crystal; space group; system; experiment; theory; remark; volume [Å³ per atom]
Au1 Li1 Sb1; P4/nmm; -; -; GGA-PBEsol; -; 21.9
Ba1 O6 Pb1 Ti2; Pm; -; -; GGA-PBEsol; -; 12.6
ε-Fe3N; -; -; volume 10.58 Å³/atom (diffraction); PET-OMat-S (machine-learned potential); -; 10.1
fluorite-type NbH2; Fm-3m; -; volume 7.92 Å³/atom (diffraction); PET-OMat-S (machine-learned potential); -; 8.0
Cu1 F4 Sb1; Cmmm; under 12 GPa; -; SevenNet-l3i5 (machine-learned potential); -; 13.2
α-NiS; -; -; volume 13.60 Å³/atom (diffraction); RPBE; -; 13.6
rhombohedral LaAlO3; -; (0001) in-plane biaxial strain of +1%; unstrained LaAlO3 (R-3c): volume 11.05 Å³/atom (diffraction); PET-MAD-S 1.6 (machine-learned potential); -; 11.0
H-LaBO3; P2_1/m; -2% [001] uniaxial strain; unstrained LaBO3 (P21/m): volume 12.86 Å³/atom (diffraction); PBE+D3; -; 12.7
Li1 Nb1 O8 V2; Pmmn; -; -; PBE+U; -; 12.6
Hf5SnN6; C2/m; +1.2% biaxial strain in the (010) plane; -; GGA-PBEsol; -; 12.2
B4 Eu1 Os4; P4_2/n; -; -; PBE+U; -; 13.0
MoSi2-type Cr2Al; -; -; -; r²SCAN; -; 12.3
rock-salt CsCl; Fm-3m; -; volume 43.24 Å³/atom (diffraction); r²SCAN; -; 42.9
zinc-blende NbN; F-43m; -; NbN (Fm-3m): volume 10.50 Å³/atom (diffraction); r²SCAN; -; 13.4
Cd5 S3 Se2; R3m; (11-20) in-plane biaxial strain of -1%; -; PET-MAD-S 1.6 (machine-learned potential); -; 26.5
Cd1 O2 Sn1; I4mm; -; -; LDA; -; 17.5
L12 Pt3Fe; -; -; volume 14.42 Å³/atom (diffraction); SCAN; not the ground state; 14.2
CuCo2S4; Fd-3m; -0.8% biaxial strain in the (001) plane; unstrained CuCo2S4 (Fd-3m): volume 15.14 Å³/atom (diffraction); GGA-PBE; -; 15.1
Hg2 S1 Te1; P3m1; -2% [0001] uniaxial strain; -; PW91; -; 31.6
N8 Pb3 Si3; C2; -; -; PET-OMat-S (machine-learned potential); -; 13.4
Cs2RbInF6; Fm-3m; -; -; PET-OMat-S (machine-learned potential); -; 22.3
Al1 As4 Ga1 In2; Pmm2; -; -; GGA-PBE; -; 26.4
Pb1 Se1 Sn1 Te1; P2_1/m; (100) in-plane biaxial strain of +1.2%; -; GGA-PBEsol; -; 30.1
Se1 Te1 Zn2; R3m; -2% [0001] uniaxial strain; -; RPBE; -; 28.5